Calculated properties

| formula | space group | case | functional | remark | CBM effective mass [m0] | experiment |
|---|---|---|---|---|---|---|
| 3R-molybdenum diselenide | - | +1.5% biaxial strain parallel to (0001) | PBE+D3(BJ) | - | 0.63 | MoSe2 (1H monolayer, P63/mmc): electron mass = 0.8 m_e (monolayer, temperature dependence of Shubnikov-de Haas oscillation amplitude) |
| ZnSnO2 | I4mm | - | DFT (PBEsol) | - | 0.24 | - |
| Y2Al3BN6 | Cm | on the lattice of In2Al3BN6 | DFT (PBEsol) | - | 0.87 | - |
| AgSrAsS3 | Cc | - | SCAN | - | 0.72 | - |
| Zn5Se2Te3 | Cm | - | r2SCAN meta-GGA | - | 0.12 | - |
| Cd2InVO6 | C2/m | - | DFT (PBEsol) | - | 1.05 | - |
| Li2SrGeS4 | I-42m | +0.8% biaxial strain in the (001) plane | DFT (PBE) | - | 0.43 | - |
| Zn2SeTe | P3m1 | - | DFT-LDA | doubtful: the gap is so narrow that the bands may be inverted | 0.05 | - |
| InSbSe2Te | R3m | - | GLLB-SC | - | 0.22 | - |
| SnSi5Ge6 | C2 | - | DFT (PBE) | - | 0.14 | - |
| Ta2O5 (tantalum(V) oxide) | Cmmm | (100)-plane biaxial strain: +2%, cell clamped out of plane | DFT (PBEsol) | doubtful | 0.43 | - |
| SnO2 (stannic oxide) | P63/mmc | - | DFT (PBE) | - | 0.23 | SnO2 (P42/mnm): electron mass = 0.3 m_e (density-of-states) |